Computed values

MoSSe (P3m1, no. 156)
functional: PBE+D3(BJ)
shear modulus (VRH average): 43.03 GPa
polycrystalline Young's modulus (Hill): 103.7 GPa
elastic tensor component C$_{11}$: 207.2 GPa
elastic tensor component C$_{12}$: 46.63 GPa
elastic tensor component C$_{13}$: 12.16 GPa

MoSiC$_2$ (P6$_3$mc, no. 186)
functional: PET-OMat-S (machine-learned potential)
shear modulus (VRH average): 74.60 GPa
polycrystalline Young's modulus (Hill): 198.9 GPa
elastic tensor component C$_{11}$: 299.7 GPa
elastic tensor component C$_{12}$: 162.9 GPa
elastic tensor component C$_{13}$: 114.0 GPa
elastic tensor component C$_{33}$: 415.1 GPa

Ga$_4$N$_3$P (P$\bar{4}$3m, no. 215)
functional: PBEsol
shear modulus (VRH average): 80.12 GPa
polycrystalline Young's modulus (Hill): 203.3 GPa
elastic tensor component C$_{11}$: 215.9 GPa
elastic tensor component C$_{12}$: 111.9 GPa
elastic tensor component C$_{44}$: 107.0 GPa
isotropic Poisson ratio (VRH): 0.269

CdZn$_3$Te$_4$ (P$\bar{4}$3m, no. 215)
functional: MACE-MPA-0+D3(BJ) (machine-learned potential)
shear modulus (VRH average): 17.00 GPa
polycrystalline Young's modulus (Hill): 45.76 GPa
elastic tensor component C$_{11}$: 61.69 GPa
elastic tensor component C$_{12}$: 43.23 GPa
elastic tensor component C$_{44}$: 25.58 GPa

Nb6InSn (Pm-3)
functional: MACE-MPA-0 (machine-learned potential)
shear modulus (VRH average): 61.90 GPa
polycrystalline Young's modulus (Hill): 158.8 GPa
elastic tensor component C$_{11}$: 203.8 GPa
elastic tensor component C$_{12}$: 81.14 GPa
elastic tensor component C$_{44}$: 62.30 GPa
isotropic Poisson ratio (VRH): 0.283

barium yttrium niobate (P4/mmm, no. 123)
functional: SevenNet-l3i5 (machine-learned potential)
shear modulus (VRH average): 71.67 GPa
polycrystalline Young's modulus (Hill): 181.3 GPa
elastic tensor component C$_{11}$: 263.8 GPa
elastic tensor component C$_{12}$: 74.28 GPa
elastic tensor component C$_{13}$: 59.26 GPa
elastic tensor component C$_{33}$: 244.8 GPa
observed: Ba2YNbO6 (Fm-3m): Young's modulus = 217 GPa (nanoindentation)

Sn$_2$GeSi$_2$ (R3m, no. 160)
functional: MACE-MPA-0 (machine-learned potential)
shear modulus (VRH average): 19.62 GPa
polycrystalline Young's modulus (Hill): 52.69 GPa
elastic tensor component C$_{11}$: 73.46 GPa
elastic tensor component C$_{12}$: 38.03 GPa
elastic tensor component C$_{13}$: 44.14 GPa
elastic tensor component C$_{33}$: 118.5 GPa

Sc$_4$In$_3$N$_7$ (Cm, no. 8)
functional: PET-OMat-S (machine-learned potential)
shear modulus (VRH average): 110.6 GPa
polycrystalline Young's modulus (Hill): 275.3 GPa

bismuth oxyselenide (I4/mmm, no. 139)
functional: PET-MAD-S 1.6 (machine-learned potential)
shear modulus (VRH average): 29.01 GPa
polycrystalline Young's modulus (Hill): 77.86 GPa
elastic tensor component C$_{11}$: 160.9 GPa
elastic tensor component C$_{12}$: 70.57 GPa
elastic tensor component C$_{13}$: 43.44 GPa
elastic tensor component C$_{33}$: 118.5 GPa
observed: Young's modulus = 59.9 GPa

HgZnSeTe (P3m1, no. 156)
functional: Stillinger-Weber (force field)
shear modulus (VRH average): 19.10 GPa
polycrystalline Young's modulus (Hill): 51.40 GPa
elastic tensor component C$_{11}$: 76.04 GPa
elastic tensor component C$_{12}$: 42.76 GPa
elastic tensor component C$_{13}$: 42.51 GPa
elastic tensor component C$_{33}$: 94.40 GPa

WNbSi2 (Immm), on the lattice of TiNbSi2
functional: PET-OMat-S (machine-learned potential)
shear modulus (VRH average): 55.62 GPa
polycrystalline Young's modulus (Hill): 151.0 GPa
isotropic Poisson ratio (VRH): 0.357
v$_L$ (polycrystal): 5.279 km/s
polycrystalline transverse sound velocity: 2.487 km/s
elastic-constant Debye temperature T$_D$: 335.2 K

metallic silver (Fm$\bar{3}$m, no. 225)
functional: SevenNet-0 (machine-learned potential)
shear modulus (VRH average): 15.75 GPa
polycrystalline Young's modulus (Hill): 44.67 GPa
isotropic Poisson ratio (VRH): 0.418
v$_L$ (polycrystal): 3.364 km/s
polycrystalline transverse sound velocity: 1.261 km/s
elastic-constant Debye temperature T$_D$: 162.3 K
observed: shear modulus = 27 GPa, Young's modulus = 78 GPa (approximate), Poisson's ratio = 0.37 (polycrystal, 295 K), longitudinal speed of sound = 3704 m/s (293 K), transverse speed of sound = 1.656 km/s (298 K, quasi-isotropic), Debye temperature = 225 K (fcc)